Computed values

Q: What does vdW-DF3-opt2 give for TmOCl (R-3m)?
A: The enthalpy of formation is -3.38 eV/atom.
As measured, it has a formation enthalpy of -994.6 kJ/mol (powder, 298 K, oxide melt drop solution calorimetry).

Q: What does r²SCAN+rVV10 give for Cs8CuAu8I16Br7 (P1)?
A: The enthalpy of formation is -0.84 eV/atom.